According to HSE, InAgZnCa in F-43m, cubic (cell parameters taken from CaAuAgIn) has a computed band gap of 0.00 eV.

According to GW (G0W0 from r2SCAN), ordered Cd<sub>0.25</sub>Mg<sub>0.75</sub>O in P-4m2, tetragonal has a computed band gap of 3.68 eV.

At the HSE level, AlGaScN<sub>3</sub> in Imm2, orthorhombic (pressure: 7.5 GPa) shows a computed band gap of 2.98 eV.

According to evGW0@r2SCAN, wurtzite BeO in P63mc (+1% uniaxial strain along [1-100]) has a computed band gap of 11.12 eV. As measured, unstrained BeO (wurtzite, P63mc) has a band gap of 10.6 eV.

According to r2SCAN+D3(BJ), Sr2GaO3H in I4mm has a computed band gap of 3.42 eV.

At the HSE level, InAgPdHf in F-43m, cubic shows a computed band gap of 0.00 eV.

At the r2SCAN+rVV10 level, HfFeF<sub>6</sub> in R-3m, rhombohedral (remark: doubtful: the run may have ended in a false, metastable or unconverged electronic or spin state) shows a computed band gap of 0.00 eV.

According to r²SCAN, V<sub>5</sub>Si in R-3m, rhombohedral (cell parameters taken from Ti<sub>5</sub>Si) has a computed band gap of 0.00 eV.